{"compound": "MgBeO2", "space_group": "P3m1, trigonal", "method": "DFT (PBEsol)", "computed bandgap [eV]": 4.49}
{"compound": "BaMn2As2", "space_group": "I4/mmm, tetragonal", "system": "at 20 GPa", "method": "DFT (PBEsol)", "magnetic moment per atom [Bohr magnetons per atom]": 0.59}
{"compound": "nickeline (NiAs)", "system": "at 5 GPa", "method": "DFT-LDA", "D(E) averaged from about 0.2 eV below to about 0.2 eV above EF [states/eV per atom]": 0.526, "⟨vF⟩ [10⁵ m/s]": 5.942}
{"compound": "Ru5Rh3", "space_group": "Im-3m, cubic", "method": "DFT (PBEsol)", "atomic volume [Å³ per atom]": 13.8}
{"compound": "ZrIn3N4", "space_group": "Pm-3m", "method": "DFT-LDA", "remark": "without LO-TO splitting", "ω_max(Γ) [1/cm]": 478}
{"compound": "rocksalt BaSe", "system": "(001) plane strained biaxially by +2.4%", "method": "DFT (PBEsol)", "atomic volume [Å³ per atom]": 37.0, "experiment": "unstrained BaSe (Fm-3m): volume = 35.94 Å³/atom (diffraction)"}
{"compound": "Cr3CN2", "space_group": "Immm, orthorhombic", "method": "DFT (PBEsol)", "D(E) averaged from about 0.2 eV below to about 0.2 eV above EF [states/eV per atom]": 0.799, "spin polarization P close to the Fermi level [%]": 35.20, "largest local magnetic moment (spin contribution) [μ_B]": 1.504}
{"compound": "Li3SeS2", "space_group": "P4/mmm, tetragonal", "system": "at 5 GPa", "method": "DFT (PBE)", "relative volume variation [%]": -8.544}
{"compound": "Cu2ZnHfO4", "space_group": "P-3m1, trigonal", "method": "MACE-MPA-0 (machine-learned potential)", "elastic stiffness c44 [GPa]": 1.43}
{"compound": "TiSSe", "system": "nanosheet, in-plane uniaxial ε = +1.2%, ⊥ shortest lattice translation", "method": "DFT (PBEsol)", "in-plane strain perpendicular to the loading direction [%]": -0.259}
{"compound": "Ni3Au3Sn2", "space_group": "R-3m, rhombohedral", "system": "(11-20) plane strained biaxially by +0.75%", "method": "DFT (PBEsol)", "atomic volume [Å³ per atom]": 15.9}
{"compound": "In2GeSiO7", "space_group": "Cm", "system": "+1% uniaxial strain along [010]", "method": "DFT (PBEsol)", "atomic volume [Å³ per atom]": 12.5}
{"compound": "B2 CsCl", "system": "(111) plane strained biaxially by -0.5%", "method": "DFT (PBEsol)", "static εr": 8.3, "experiment": "unstrained CsCl (Pm-3m): static permittivity = 7.2 (table mostly at 300 K)"}
{"compound": "CO2", "space_group": "P6222, hexagonal", "method": "DFT (PBEsol)", "computed direct gap Eg,dir [eV]": 6.229}
{"compound": "CsRbPdIBr5", "space_group": "Imm2, orthorhombic", "method": "rev-vdW-DF2", "remark": "doubtful: the gap is so narrow that the bands may be crossed or inverted", "computed direct gap Eg,dir [eV]": 0.167}
{"compound": "Fe3Co2Pt", "space_group": "P-3m1, trigonal", "method": "DFT (PBE)", "D(E) averaged from about 0.2 eV below to about 0.2 eV above EF [states/eV per atom]": 1.088, "spin polarization P close to the Fermi level [%]": -74.01, "largest local magnetic moment (spin contribution) [μ_B]": 2.849}
{"compound": "orthorhombic MoB", "method": "revPBE", "D(E) averaged from about 0.2 eV below to about 0.2 eV above EF [states/eV per atom]": 0.451, "⟨vF⟩ [10⁵ m/s]": 5.725}
{"compound": "Ga2TeSe", "space_group": "P-6m2", "method": "DFT-LDA", "ΔHf [eV per atom]": -0.42}
{"compound": "ZrSiGe2", "space_group": "P-4m2, tetragonal", "method": "r2SCAN+SOC", "D(E) averaged from about 0.2 eV below to about 0.2 eV above EF [states/eV per atom]": 0.375, "⟨vF⟩ [10⁵ m/s]": 3.078}
{"compound": "CdZn9", "space_group": "Amm2", "system": "-0.75% biaxial strain in the (001) plane", "method": "r2SCAN meta-GGA", "atomic volume [Å³ per atom]": 14.9}
{"compound": "SnHfO3", "space_group": "R-3, rhombohedral", "system": "(0001) plane strained biaxially by -1.5%", "method": "r2SCAN+rVV10", "atomic volume [Å³ per atom]": 16.6}
{"compound": "B6N5P", "space_group": "Cm, monoclinic", "system": "(010) plane strained biaxially by +2%", "method": "DFT (PBEsol)", "computed bandgap [eV]": 0.84}
{"compound": "Ba2MnHgS4", "space_group": "P4/mmm", "system": "spins ferromagnetic", "method": "HSE03", "magnetic moment per atom [Bohr magnetons per atom]": 0.61}
{"compound": "Cs4RhCuC4", "space_group": "P-3m1", "system": "+4.5% biaxial strain in the (11-20) plane, other dimensions held", "method": "PW91", "computed direct gap Eg,dir [eV]": 1.003}
{"compound": "MnBr2", "space_group": "C2/m, monoclinic", "system": "(001) plane strained biaxially by -0.8%", "method": "HSEsol", "computed bandgap [eV]": 4.22, "experiment": "MnBr2 (P-3m1): band gap = 5.1 eV (film, 2 layers, 1.7 K, scanning tunnelling spectroscopy)"}
{"compound": "HfP", "space_group": "Fm-3m", "method": "PET-OMAD-S (machine-learned potential)", "atomic volume [Å³ per atom]": 17.4}
{"compound": "WGeSiO6", "space_group": "P2, monoclinic", "system": "(010) plane strained biaxially by -1.6%", "method": "rev-vdW-DF2", "unit-cell edge length a [Å]": 5.299, "b-axis length [Å]": 5.097, "c-axis length [Å]": 5.719, "theoretical density [g cm⁻³]": 4.213, "mean nearest-neighbour distance [Å]": 1.693, "shortest Si–neighbor distance in the first coordination shell [Å]": 1.590}
{"compound": "Nb5P6", "space_group": "P63/mcm", "method": "MACE-MPA-0 (machine-learned potential)", "bulk modulus [GPa]": 119}
{"compound": "LaRhSi3", "space_group": "I4mm, tetragonal", "method": "optB88-vdW", "ΔHf [eV per atom]": -0.78}
{"compound": "Li6MnCl8", "space_group": "Fm-3m, cubic", "method": "MACE-MPA-0 (machine-learned potential)", "atomic volume [Å³ per atom]": 18.9}
{"compound": "AuCu3Sn4", "space_group": "P2/m", "system": "+0.8% biaxial strain in the (001) plane", "method": "SevenNet-0 (machine-learned potential)", "E_strain [meV per atom]": 0.664, "mean biaxial stress (tension positive) [GPa]": 0.625}
{"compound": "AlSb", "space_group": "F-43m", "system": "on the lattice of GaSb", "method": "WC", "computed direct gap Eg,dir [eV]": 1.599, "experiment": "unstrained AlSb (F-43m): smallest direct gap = 2.15 eV"}